| Compound | Space group | Case | Theory | Remark | Highest phonon wavenumber at q = 0 (without LO–TO splitting) [cm^-1] | observed |
|---|---|---|---|---|---|---|
| ZnNi2In | P63/mmc, hexagonal | - | SevenNet-0 (machine-learned potential) | without LO-TO splitting | 206 | - |
| TaNbCu3Ru3 | P4mm | - | DFT (PBEsol) | without LO-TO splitting | 244 | - |
| Ca2SnO4 | Pbam, orthorhombic | -3% equibiaxial strain in (001) | HISS | without LO-TO splitting | 695 | - |
| LaPd2Ag3 | P6/mmm, hexagonal | - | DFT (PBEsol) | without LO-TO splitting | 253 | - |
| MgBe4S2Se3 | Imm2, orthorhombic | - | PET-MAD-S 1.6 (machine-learned potential) | without LO-TO splitting | 601 | - |
| TiVC | I41md | - | SevenNet-l3i5 (machine-learned potential) | doubtful: it relaxed to a cell whose proportions differ from the given one's by over 8%; without LO-TO splitting | 753 | - |
| reidite (ZrSiO4) | - | +1.6% equibiaxial strain in (001) | hybrid DFT (HSE06) | without LO-TO splitting | 866 | unstrained ZrSiO4 (I41/a): highest zone-centre phonon = 887 cm⁻¹ (298 K, Raman) |
| AlB4P3As2 | R3m, rhombohedral | at p = 3 GPa | DFT (r2SCAN) | without LO-TO splitting | 785 | - |
| SrPbSO6 | P312, trigonal | cell parameters taken from CaPbSO6 | vdW-DF2 | without LO-TO splitting | 664 | - |
| ScNaS2 | R-3m, rhombohedral | - | DFT (r2SCAN) | without LO-TO splitting | 369 | - |
| 2H-SnS2 | - | - | r2SCAN+D3(BJ) | without LO-TO splitting | 345 | highest zone-centre phonon = 339 cm⁻¹ (single crystal, room-temperature far-infrared reflectivity) |
| ScCd2 | P6/mmm | on the lattice of ScZn2 | hybrid DFT (HSE06) | without LO-TO splitting | 270 | - |
| Li2CdGeSe2Te2 | C2, monoclinic | - | SevenNet-l3i5 (machine-learned potential) | without LO-TO splitting | 341 | - |
| HfNbMo2C4 | Cmmm | - | PET-MAD-S 1.6 (machine-learned potential) | without LO-TO splitting | 734 | - |
| RbBrF2 | P63/mmc, hexagonal | [0001]–[1-100] shear strain: +2.25% | DFT (PBEsol) | without LO-TO splitting | 507 | - |
| Li2HgSiS3Se | Cm, monoclinic | - | DFT (PBEsol) | without LO-TO splitting | 519 | - |
| AuGaTe2 | I-42d | - | PBEsol+SOC | without LO-TO splitting | 198 | - |
| CaAg4Zn2 | I4/mmm, tetragonal | - | MACE-MPA-0 (machine-learned potential) | without LO-TO splitting | 169 | - |
| PbZn3Hg2S5Se | Cm, monoclinic | - | PET-MAD-S 1.6 (machine-learned potential) | without LO-TO splitting | 334 | - |
| CuZn2GaTe4 | I-42m, tetragonal | - | hybrid DFT (HSE06) | without LO-TO splitting | 203 | - |
| Ca2MgNSb | P4/mmm, tetragonal | - | PET-OMat-S (machine-learned potential) | without LO-TO splitting | 442 | - |
| Ag2PbSeTe2 | Cmc21, orthorhombic | - | DFT (r2SCAN) | without LO-TO splitting | 157 | - |
| ordered Mo0.5W0.5Se3 | P4/n, tetragonal | - | DFT (r2SCAN) | without LO-TO splitting | 386 | - |
| Cd3Zn3SeTe5 | P3m1 | at 1.5 GPa | hybrid DFT (HSE06) | without LO-TO splitting | 225 | - |
| RbF2 | I4/mmm, tetragonal | - | DFT (PBEsol) | without LO-TO splitting | 423 | - |
| CuSiSO2 | Pmc21 | at 4 GPa | rVV10 | without LO-TO splitting | 915 | - |
| Rh3Ir | Pm-3m, cubic | -3% strain applied along the [001] axis | PET-OMat-S (machine-learned potential) | without LO-TO splitting | 230 | - |
| Sn2GeSSe5 | P3m1, trigonal | [11-20]–[1-100] shear strain: +3.6% | PET-MAD-S 1.6+D3(BJ) (machine-learned potential) | without LO-TO splitting | 331 | - |
| TaS2 | R-3m, rhombohedral | - | r2SCAN+D3(BJ) | without LO-TO splitting | 383 | TaS2 (2H, P63/mmc): highest zone-centre phonon = 400 cm⁻¹ (Raman spectroscopy) |
| CrB-type NbB | Cmcm | +4.5% biaxial strain in the (010) plane | DFT (r2SCAN) | without LO-TO splitting | 528 | - |
| Sr2IrRhN2 | Pmmm, orthorhombic | - | DFT (PBEsol) | without LO-TO splitting | 870 | - |
| BaZrO3 | R-3c, rhombohedral | - | PET-OMAD-S (machine-learned potential) | without LO-TO splitting | 774 | BaZrO3 (cubic perovskite, Pm-3m): highest zone-centre phonon = 520 cm⁻¹ (ceramic, IR spectroscopy) |